First-principles data

At the optB86b-vdW level, MgPb₂Ge₂S₅ (R3m, no. 160) (remark: doubtful: it includes the strain energy of another functional's geometry) shows a formation energy of -0.72 eV per atom. At the DFT-PBEsol level, Sr₂PdAgP₂ (P-6m2, no. 187) shows a volume of 22.0 Å³ per atom. According to DFT-PBEsol, SnGe₆C (Cm, no. 8) has a calculated band gap of 0.00 eV. At the DFT (LDA) level, LaRhTe (F-43m) (remark: without LO-TO splitting) shows a highest zone-center phonon frequency of 161 cm⁻¹. According to DFT (r2SCAN), powellite (calcium molybdenum oxide) has a calculated band gap of 3.81 eV. Experimentally, CaMoO4 (I41/a) has a band gap of 4.5 eV (tetragonal scheelite, single crystal, optical absorption). At the hybrid DFT (HSE06) level, KSrMg4 (F-43m) (remark: doubtful) shows a density of states within about 0.2 eV of the Fermi level of 0.689 states/eV per atom. At the rSCAN level, MgHfPd₂ (Fm-3m, no. 225) shows a density of states within about 0.2 eV of the Fermi level of 0.545 states/eV per atom and a mean Fermi velocity of 6.359 10⁵ m/s. At the hybrid DFT (HSE06) level, BaEu₄La (P4/mmm, no. 123) shows a bulk modulus of 12 GPa. At the DFT (r2SCAN) level, CsInSe (Cmcm) shows a volume of 36.7 Å³ per atom. At the SevenNet-l3i5 (machine-learned potential) level, SnPbCl₄ (P-1, no. 2) shows a formation energy of -1.12 eV per atom. According to DFT-PBEsol, TaMo₃C₂N₂ (P3m1, no. 156) has a lowest optical phonon at the zone centre (negative if imaginary) of 125.2 cm⁻¹. At the PET-OMat-S (machine-learned potential) level, ordered Mn₂Ga₀.₅Al₀.₅ (Cmmm, no. 65) (-2.4% isotropic strain within the (001) plane) shows an energy relative to the unstrained cell of 17.08 meV/atom and a mean in-plane stress, positive in tension of -10.58 GPa.